DFT results

Formula	Symmetry	Method	Shear modulus G [GPa]	Young's modulus of elasticity [GPa]	Poisson ratio (ν)	Density [g/cm³]	K [GPa]	Universal elastic anisotropy index	experiment
SrZn2AsN	Cmcm	DFT-r2SCAN	37.7	97.3	0.29	5.82	77.2	1.0	-
BaFe2P2	I4/mmm	DFT-r2SCAN	46.1	111	0.21	5.35	62.8	0.24	-
rock-salt manganese telluride	Fm-3m	r²SCAN+rVV10	35.5	88.4	0.25	6.24	58.2	0.16	MnTe (F-43m): Young's modulus = 34 GPa (film, nanoindentation on the); MnTe (P63/mmc): bulk modulus = 54 GPa; MnTe (hexagonal, P63/mmc): density = 6 g/cm³ (298 K)
Ba2InSn6	P-3m1	DFT-r2SCAN	17.0	44.6	0.31	6.53	39.3	0.16	-
K3NaP2O6F2	P-3m1	DFT-r2SCAN	17.5	45.5	0.30	2.67	37.7	1.9	-
Ba2GaZrTe5	Cmc2_1	r²SCAN+rVV10	17.0	43.7	0.28	5.79	33.1	0.96	-
YPd2O4	I41/a	DFT-r2SCAN	66.8	178	0.33	7.35	174	0.81	-
ZrCo2RuB	P4/mmm	DFT-r2SCAN	113	286	0.27	8.62	205	0.43	-